Computed values

crystal, space group, case, measured, theory, remark, cell volume per atom [Å³/atom]
RuCo2PtSi8 (ruthenium cobalt platinum silicide), "P4/mmm, tetragonal", -, -, DFT (LDA), -, 13.7
Pb2SO5, C2/m, +2% biaxial strain in the (001) plane, unstrained Pb2SO5 (C2/m): volume = 15.61 Å³/atom (diffraction), PET-OMAD-S (machine-learned potential), -, 15.9
SnGe2S3, "I4/mmm, tetragonal", -, -, SevenNet-l3i5 (machine-learned potential), -, 22.3
simple cubic Sb, -, -, volume = 31.55 Å³/atom (diffraction), DFT-PBEsol, -, 28.7
cubic InN, -, -, InN (P63mc): volume = 15.39 Å³/atom (diffraction), PBE+SOC, -, 16.5
SiSn, R3m, -, -, MACE-MPA-0 (machine-learned potential), -, 27.4
LaGaO3 (lanthanum gallium oxide), "Imma, orthorhombic", -, LaGaO3 (Pnma): volume = 11.74 Å³/atom (diffraction), MACE-MPA-0 (machine-learned potential), -, 12.1
Cs2Ni2Cl3I3, "Cm, monoclinic", [001] axis strained uniaxially by +0.5%, -, CHGNet 0.3.0+D3(BJ) (machine-learned potential), doubtful, 31.5
BaH2 (barium hydride), "P42/mnm, tetragonal", -, BaH2 (Pnma): volume = 18.54 Å³/atom (diffraction), MACE-MPA-0+D3(BJ) (machine-learned potential), -, 23.7
BaCaTi2O6 (barium calcium titanium oxide), "Pm, monoclinic", pressurized to 8 GPa, -, PET-OMat-S (machine-learned potential), -, 12.0
WZrS4 (tungsten zirconium sulfide), "P-6m2, hexagonal", ε_biax = +3% in the (0001) plane, -, GFN1-xTB (tight binding), doubtful: it relaxed to a cell whose proportions differ from the given one's by over 8%, 19.9
AuCuSn2 intermetallic, "P-6m2, hexagonal", -, -, DFT-PBEsol, -, 20.3